Simulation summary

| Compound | Space group | Case | Theory | Remark | Result | measured |
|---|---|---|---|---|---|---|
| VOF2 | Cc | - | a study of an altermagnet's splitting in HSE06 (with r²SCAN's k-mesh correction) | - | mean altermagnetic splitting in HSE06 0.007 eV | - |
| hexagonal GeO2 | - | non-spin-polarized | r²SCAN | - | volume 13.6 Å³/atom | GeO2 (P3221): volume 13.53 Å³/atom (diffraction) |
| antifluorite K2PtCl6 | Fm-3m | - | HSEsol | - | theoretical least direct gap 3.23 eV; theoretical band gap with spin-orbit coupling 3.10 eV; density 3.50 g/cm³; energy above competing phases -142 meV/atom | density 3.499 g/cm³ |
| MnFeIr4 | P4/mmm | double counting: fixed, kelvin: 600 | PBEsol+DMFT at 600 K with a fixed double counting | - | magnetic ions' share of the states at the poorer edge of the gap by DMFT, taken as 0 if there is no gap or a wide band sets it 0.0 % | - |
| orthorhombic nickel fluoride Ni2F5 | C222_1 | - | r²SCAN+U | - | density 4.76 g/cm³; energy above competing phases 27 meV/atom | - |
| C3H4O2Se | P-1 | - | r²SCAN+rVV10 | - | theoretical band gap 3.02 eV | - |
| rhombohedral nickel platinum chloride NiPtCl6 | R-3 | - | r²SCAN+rVV10 | - | energy of formation -0.78 eV/atom | - |
| orthorhombic magnesium manganese vanadium telluride MgMnVTe3 | Pmmn | double counting: following, kelvin: 600 | PBEsol+DMFT at 600 K, paramagnetic | - | paramagnet's gap by DMFT 0.0 eV; paramagnet's largest lasting local moment along one axis by DMFT 4.8 μB; largest instantaneous local moment along one axis by DMFT 4.78 μB | - |
| hexagonal Ti4Al3 intermetallic | P6/mmm | - | r²SCAN | - | net moment 0.00 μB/atom | - |
| tetragonal europium nickel oxide EuNiO2 | P4/mmm | - | r²SCAN | - | density 8.22 g/cm³; energy above competing phases 40 meV/atom; cohesive energy 5.34 eV/atom; states at Fermi level 0.89 per eV per atom | - |
| tetragonal TiGeO4 | I4_1md | - | r²SCAN | - | net moment 0.00 μB/atom | - |
| hexagonal scandium titanium antimonide Sc3Ti2Sb3 | P6_3/mcm | - | PBEsol | - | density 6.10 g/cm³; states at Fermi level 0.54 per eV per atom | - |
| orthorhombic potassium copper titanium selenide K2Cu2TiSe4 | P222 | gap: HSE06, wavelength: 589, thickness: 500 | r²SCAN with independent particles and HSE06's gap, where absorption reaches 1 per μm | by direct transitions alone, 0.48 eV above the indirect gap | photon energy at which absorption reaches 1 per μm 2.23 eV | - |
| FeCl3 | Pnma | - | r²SCAN+rVV10 | - | net moment 0.00 μB/atom | - |
| CaCoV2O5 | C2221 | - | r²SCAN+U | - | energy of formation -2.43 eV/atom | - |
| tetragonal rubidium iron chloride Rb2FeCl4 | I4/mmm | - | r²SCAN+U | - | largest atomic moment 3.60 μB; magnetisation 0.00 T; lead of parallel spins over the best other order -39 meV per magnetic atom | - |